{"formula": "LuB2C2", "sg": "Pbam", "xc": "DFT-PBEsol", "total magnetic moment per atom [μ_B/atom]": 0.0}
{"formula": "NaCuNiF6", "sg": "R3", "xc": "hybrid DFT (HSE06)", "calculated band gap E_g [eV]": 2.3}
{"formula": "LiMn3O6", "sg": "P2/m", "xc": "r2SCAN+U", "average volume per atom [Å3/atom]": 12}
{"formula": "Li8Au2S5", "sg": "I4/m", "xc": "hybrid DFT (HSE06)", "calculated direct gap E_g^dir [eV]": 2.97}
{"formula": "Rb2AcBr5", "sg": "Pnma", "xc": "HSEsol", "average volume per atom [Å3/atom]": 36}
{"formula": "K2PtC2", "sg": "P63/mmc", "xc": "DFT (r2SCAN)", "average volume per atom [Å3/atom]": 23}
{"formula": "Eu4As2O", "sg": "I4/mmm", "xc": "DFT (r2SCAN)", "average volume per atom [Å3/atom]": 26, "lab value": "volume 26.57 Å³/atom (diffraction)"}
{"formula": "DyCrB4", "sg": "Pbam", "xc": "DFT-PBEsol", "remark": "4f levels left out", "calculated direct gap E_g^dir [eV]": 0.09}
{"formula": "Cu8(AsPO7)(P2O7)3", "sg": "P1", "xc": "DFT (r2SCAN)", "remark": "the crystal is unstable", "ΔE for O2 release [eV per molecule]": 1.88}
{"formula": "Ba3Ni2F10", "sg": "Amm2", "xc": "DFT (r2SCAN)", "crystal density [g cm⁻³]": 5.02, "decomposition energy (negative if stable) [meV/atom]": 39, "E_coh [eV per atom]": 5.01}
{"formula": "LaMg4Pt2", "sg": "P42/mnm", "xc": "DFT-PBE", "formation energy [eV per atom]": -0.7}
{"formula": "Ba2Pb", "sg": "Pnma", "xc": "r2SCAN+rVV10", "total magnetic moment per atom [μ_B/atom]": 0.0}
{"formula": "NaSr2GdTe4", "sg": "I4/mmm", "xc": "DFT (r2SCAN)", "formation energy [eV per atom]": -1.8}
{"formula": "ScNbB3", "sg": "Cmcm", "xc": "DFT (r2SCAN)", "formation energy [eV per atom]": -0.9}
{"formula": "Cs2HgMnF6", "sg": "Fm-3m", "xc": "r2SCAN+U", "crystal density [g cm⁻³]": 5.99, "decomposition energy (negative if stable) [meV/atom]": 53}
{"formula": "NiAs-type magnesium sulfide", "sg": "P63/mmc", "xc": "DFT (r2SCAN)", "crystal density [g cm⁻³]": 2.55, "decomposition energy (negative if stable) [meV/atom]": 269, "E_coh [eV per atom]": 3.74, "lab value": "MgS (Fm-3m): density 2.68 g/cm³ (pycnometry), cohesive energy 185 kcal/mol (298 K)"}
{"formula": "Ca2Ag3Al14", "sg": "R-3m", "xc": "DFT (r2SCAN)", "formation energy [eV per atom]": -0.1}
{"formula": "(ClOF3)2(Cl2)", "sg": "P-1", "xc": "hybrid DFT (HSE06)", "calculated band gap E_g [eV]": 3.4}
{"formula": "KNi2F6", "sg": "I-4m2", "xc": "hybrid DFT (HSE06)", "total magnetic moment per atom [μ_B/atom]": 0.0}
{"formula": "Li6Sb4S9", "sg": "C2/m", "xc": "DFT (r2SCAN)", "total magnetic moment per atom [μ_B/atom]": 0.0}
{"formula": "NiPdH", "sg": "P4/mmm", "xc": "RPBE", "potential of zero charge [V]": 0.24, "double layer's capacitance [μF/cm²]": 14.8}
{"formula": "rubidium tetrafluoroferrate(III)", "sg": "C2/c", "xc": "r2SCAN+U", "maximum magnetic moment on an individual atom [Bohr magnetons]": 4.03, "saturation magnetic polarisation J_s [T]": 0.00, "lowest energy among non-FM spin configurations, referenced to FM [meV per magnetic atom]": -85}
{"formula": "TlAl2AsO6", "sg": "P312", "xc": "r2SCAN+rVV10", "average volume per atom [Å3/atom]": 14}
{"formula": "SrZrF6", "sg": "Fm-3m", "xc": "PBE0", "formation energy [eV per atom]": -4.0}